Task: estimate the r2SCAN+rVV10 result for Ga8TeSe7 [#156].
Answer: hole conductivity effective mass (directional harmonic mean) 0.286 m₀

Measurements on Sb (Pm-3m) find a volume of 31.55 Å³/atom (diffraction).
Task: estimate the r²SCAN result for Sb [Pm-3m].
Answer: volume 29.4 Å3/atom

Task: estimate the SevenNet-0 (machine-learned potential) result for Zn2HgSeTe2 [#156].
Answer: heat of formation -0.40 eV atom⁻¹

Task: estimate the DFT-LDA result for Co2FeTl [#225].
Answer: net magnetic moment μ 1.28 μ_B/atom

Task: estimate the GGA-PBE result for MnFePtNi9 [#156].
Answer: average DOS within approximately ±0.4 eV of the Fermi level 1.092 states/eV per atom, electron spin polarization in an energy window around EF -37.99 % and maximum local spin moment 3.247 Bohr magnetons

Task: estimate the GGA-PBEsol result for Al5GaN6 [P31m] (-4.5% uniaxial strain along [0001]).
Answer: E(ε) − E(0) 20.69 meV/atom and uniaxial normal stress (compression negative) -12.85 GPa

Q: What does HSE06@PBE give for Al3InP2As2 [#42]?
A: The computed energy band gap is 1.94 eV.

Experiment gives RbNiF3 (6H hexagonal perovskite, P63/mmc) a saturation moment per atom of 0.152 μB (4.2 K).
Q: What does DFT-LDA give for rubidium nickel fluoride [#221]?
A: The net magnetic moment μ is 0.00 μ_B/atom.

Task: estimate the GGA-PBEsol result for Ru2SnSi [#4].
Answer: mass density 9.647 g/cm3, mean nearest-neighbour (NN) spacing 2.470 Å, cell parameter a 4.885 Å, lattice parameter b 4.959 Å, cell parameter along the c axis 4.967 Å and angle between the a and c axes of the conventional cell 93.32 deg

Task: estimate the MACE-MPA-0 (machine-learned potential) result for LuBiAl2O6 [#146].
Answer: heat of formation -2.84 eV atom⁻¹

Task: estimate the PET-MAD-S 1.6 (machine-learned potential) result for Cd4SSeTe2 [#6].
Answer: lowest q = 0 optical phonon frequency ν_opt (minus sign if imaginary) 20.05 cm^-1

Task: estimate the Stillinger-Weber (force field) result for Cd3ZnS3Se [#160].
Answer: lowest q = 0 optical phonon frequency ν_opt (minus sign if imaginary) 119.8 cm^-1